{"formula": "Cu3Rh2", "sg": "R-3m", "case": "ε_biax = +1.5% in the (0001) plane", "xc": "r2SCAN", "volume [A^3/atom]": 12.8}
{"formula": "ordered Mg0.25Hg0.5Zn0.25Se", "sg": "R3m", "case": "+2.4% axial strain in the [0001] direction", "xc": "HISS+SOC", "volume [A^3/atom]": 26.7}
{"formula": "MoS4Ti", "sg": "Pm", "xc": "r2SCAN+D3(BJ)", "volume [A^3/atom]": 18.2}
{"formula": "LaMn2Ge2N", "sg": "Cmmm", "xc": "PET-OMat-S (machine-learned potential)", "volume [A^3/atom]": 15.9}
{"formula": "Br6MgRbSb", "sg": "P312", "xc": "AM05", "volume [A^3/atom]": 38.0}
{"formula": "CaNSnY2", "sg": "P4/mmm", "xc": "PBEsol", "volume [A^3/atom]": 21.6}
{"formula": "ordered ZrSiTe0.5Se0.5", "sg": "P4mm", "case": "ε_biax = -1% in the (110) plane", "xc": "r2SCAN", "volume [A^3/atom]": 20.6}
{"formula": "La2NiZn", "sg": "Amm2", "case": "under 1.5 GPa", "xc": "PET-OMat-S (machine-learned potential)", "volume [A^3/atom]": 24.6}
{"formula": "Al2S5SeZn3", "sg": "R3", "xc": "MACE-MPA-0 (machine-learned potential)", "volume [A^3/atom]": 22.0}
{"formula": "Ag2InZn", "sg": "Cmmm", "xc": "r2SCAN", "volume [A^3/atom]": 17.9}
{"formula": "IrPd", "sg": "P-6m2", "xc": "r2SCAN", "volume [A^3/atom]": 14.5}
{"formula": "ordered PtSe1.5Te0.5", "sg": "P3m1", "xc": "r2SCAN+rVV10", "volume [A^3/atom]": 21.9}
{"formula": "I6InK3Tl2", "sg": "Cm", "xc": "r2SCAN", "volume [A^3/atom]": 44.5}
{"formula": "K2Na2S3SeZr", "sg": "Cm", "xc": "r2SCAN", "volume [A^3/atom]": 35.4}
{"formula": "Cu2NiSn", "sg": "Amm2", "xc": "PBEsol", "volume [A^3/atom]": 13.3, "experiment": "Cu2NiSn (Fm-3m): volume = 13.26 Å³/atom (diffraction)"}
{"formula": "KPSSe", "sg": "Cc", "xc": "PBE0", "volume [A^3/atom]": 30.2}